| formula | symmetry | case | theory | result | expt. |
|---|---|---|---|---|---|
| hcp cobalt | P6_3/mmc, no. 194 | - | DFT (PBEsol) | net moment 1.55 μB per atom | saturation moment per atom 1.71 μB (hexagonal, low temperature) |
| cubic niobium | Im-3m, no. 229 | - | WC | density of states within about 0.2 eV of the Fermi level 1.470 states/eV per atom; mean Fermi velocity 5.768 10⁵ m/s | - |
| tetragonal ScNbS4 | I-4, no. 82 | - | PBE+D3(BJ) | hole mass (harmonic mean over directions) 2.315 m_e | - |
| wurtzite indium antimonide | - | biaxially strained by +1% in the (11-20) plane | DFT (LDA) | lowest optical phonon at the zone centre (negative if imaginary) 31.19 cm⁻¹ | - |
| orthorhombic NaFeTiO4 | Pnma, no. 62 | - | DFT (r2SCAN) | net moment 0.00 μB per atom | - |
| cubic rubidium auride | Pm-3m, no. 221 | biaxially strained by -1.5% in the (001) plane | DFT (PBEsol) | density 7.295 g/cm³; mean distance to the nearest neighbour 3.470 Å; shortest distance from Rb to its first shell of neighbours 3.470 Å; longest distance from Rb to its first shell of neighbours 3.470 Å; strain normal to the (001) plane 1.591 % | unstrained RbAu (CsCl type, Pm-3m): density 6.78 g/cm³ |
| monoclinic silica | C2, no. 5 | - | SevenNet-0 (machine-learned potential) | energy of formation -2.81 eV per atom | SiO2 (α-tridymite): formation enthalpy -909.06 kJ/mol (298 K) |
| hexagonal HfZr5N6 | P-6m2, no. 187 | biaxially strained by -1% in the (10-10) plane | DFT (r2SCAN) | density of states within about 0.4 eV of the Fermi level 0.247 states/eV per atom; energy relative to the unstrained cell 4.629 meV/atom; mean in-plane stress, positive in tension -6.099 GPa | - |
| Pb2V2O7 | Fd-3m | on the lattice of Pb2Nb2O7 | DFT (PBE) | mean distance to the nearest neighbour 2.092 Å; mean distance from the V site to its 6 nearest neighbours 1.999 Å | - |
| orthorhombic Hf3Ti3AuAl2 | Amm2, no. 38 | - | RPBE | volume 19.5 Å³ per atom | - |
| tetragonal SnNiPF | P4/mmm, no. 123 | P = 4 GPa | DFT (LDA) | density of states within about 0.2 eV of the Fermi level 1.028 states/eV per atom; mean Fermi velocity 2.283 10⁵ m/s; spin polarisation near the Fermi level -77.89 %; largest spin moment on one atom 0.657 μB | - |
| cubic BAs | F-43m | +1% biaxial strain in the (001) plane | GW (G₀W₀@PBE) | theoretical smallest direct gap 3.893 eV | unstrained BAs (F-43m): smallest direct gap 4.12 eV (298 K, ellipsometry) |
| tetragonal BaSnHf2O6 | P4/mmm, no. 123 | - | SevenNet-0 (machine-learned potential) | lowest optical phonon at the zone centre (negative if imaginary) -154.3 cm⁻¹ | - |
| triclinic Li2NiW2O8 | P-1, no. 2 | - | DFT (PBEsol) | volume 10.1 Å³ per atom | volume 10.34 Å³/atom (diffraction) |
| MgZn4S4Se | R3m | - | PW91 | energy of formation -0.93 eV per atom | - |
| monoclinic TaMo3S6Se2 | Pm, no. 6 | biaxially strained by +2% in the (001) plane, cell otherwise fixed | GFN1-xTB (tight binding) | density of states within about 0.4 eV of the Fermi level 0.342 states/eV per atom | - |
| orthorhombic TiVO4 | Cmmm, no. 65 | - | revTPSS | density of states within about 0.2 eV of the Fermi level 0.469 states/eV per atom; spin polarisation near the Fermi level 99.99 %; largest spin moment on one atom 0.979 μB | - |
| cubic Mo6CoPt | Pm-3, no. 200 | - | MACE-MPA-0 (machine-learned potential) | shear modulus (Hill average) 77.82 GPa; Young's modulus (Hill average) 213.3 GPa; elastic constant C11 436.9 GPa; elastic constant C12 193.0 GPa; elastic constant C44 57.15 GPa; Poisson's ratio (Hill average) 0.370 | - |
| CdZn2O3 | Cmc21 | -2% biaxial strain in the (001) plane | MACE-MPA-0 (machine-learned potential) | volume 13.5 Å³ per atom | - |
| Ca2RuO4 | Cmce | +2% biaxial strain in the (001) plane | DFT (r2SCAN) | density of states within about 0.4 eV of the Fermi level 0.209 states/eV per atom; spin polarisation near the Fermi level -77.61 %; largest spin moment on one atom 1.452 μB; energy relative to the unstrained cell 6.521 meV/atom; mean in-plane stress, positive in tension 4.283 GPa | unstrained Ca2RuO4 (S-Pbca (insulating)): ordered moment 1.3 μB (for Ru, neutron powder diffraction) |
| zirconium disulfide | - | 2D sheet | DFT (PBE) | mean in-plane Young's modulus of the sheet 72.62 N/m | - |
| monoclinic Si8CGe7 | C2, no. 5 | - | GFN1-xTB (tight binding) | longitudinal speed of sound in a polycrystal 6.356 km/s; transverse speed of sound in a polycrystal 3.487 km/s; elastic Debye temperature 418.7 K | - |
| rhombohedral MoIr | R-3m, no. 166 | biaxially strained by +1.5% in the (0001) plane | DFT (PBE) | density of states within about 0.2 eV of the Fermi level 0.832 states/eV per atom; mean Fermi velocity 6.076 10⁵ m/s; energy relative to the unstrained cell 12.84 meV/atom; mean in-plane stress, positive in tension 8.893 GPa | - |
| monoclinic HfTi2V3N6 | C2/m, no. 12 | - | PET-OMAD-S (machine-learned potential) | energy of formation -1.55 eV per atom | - |
| PbHgSeTe | R3m | - | DFT (PBEsol) | density of states within about 0.2 eV of the Fermi level 0.292 states/eV per atom; mean Fermi velocity 5.903 10⁵ m/s | - |
| CuPt-ordered Ga2PAs | R3m, no. 160 | - | DFT (PBE) | mean electron mass 0.06 electron masses | - |
| orthorhombic Hf3VCN3 | Amm2, no. 38 | - | DFT (PBE) | density of states within about 0.2 eV of the Fermi level 0.363 states/eV per atom; spin polarisation near the Fermi level 11.87 %; largest spin moment on one atom 0.950 μB | - |
| monoclinic ScAlSi2O7 | C2, no. 5 | - | DFT (PBE) | volume 10.7 Å³ per atom | - |
| MgCdZnO3 | Cm | +0.5% biaxial strain in the (001) plane | DFT (PBEsol) | volume 13.3 Å³ per atom | - |
| orthorhombic titanium monoboride | Pnma, no. 62 | - | PET-OMAD-S (machine-learned potential) | volume 10.4 Å³ per atom | volume 10.67 Å³/atom (diffraction) |
| trigonal InGaAl4Sb6 | P3m1, no. 156 | - | PET-OMat-S (machine-learned potential) | volume 31.2 Å³ per atom | - |
| Nb4Zn3Al6Si3 | Pmm2 | +2% biaxial strain in the (010) plane | DFT (PBEsol) | longest distance from Zn to its first shell of neighbours 2.943 Å; strain normal to the (010) plane -1.524 % | - |